DFT results

Sr2Pt2Cd in Immm
functional: r2SCAN+rVV10
V/N: 24 A^3/atom
expt.: volume = 24.86 Å³/atom (293 K, diffraction)

orthorhombic gadolinium scandate
functional: r2SCAN+rVV10
V/N: 12 A^3/atom
expt.: volume = 12.47 Å³/atom (diffraction)

La2(CN2)3 in C2/m
functional: DFT (r2SCAN)
V/N: 15 A^3/atom

Tm3Ni2Ga9 in Immm
functional: DFT (r2SCAN)
V/N: 17 A^3/atom

Ir3Zn5 in Cmmm
functional: DFT (r2SCAN)
V/N: 14 A^3/atom

Ta2Pt3Se8 in Pbam
functional: DFT (r2SCAN)
V/N: 23 A^3/atom

K2TiO3 in Cmcm
functional: hybrid DFT (HSE06)
V/N: 16 A^3/atom

ScMn6Sn6 in P6/mmm
functional: DFT (r2SCAN)
V/N: 19 A^3/atom

Tm6MnSn2S14 in P3
functional: DFT (r2SCAN)
V/N: 21 A^3/atom

Li2SnSe3 in Cc
functional: hybrid DFT (HSE06)
V/N: 26 A^3/atom
expt.: volume = 25.08 Å³/atom (173 K, diffraction)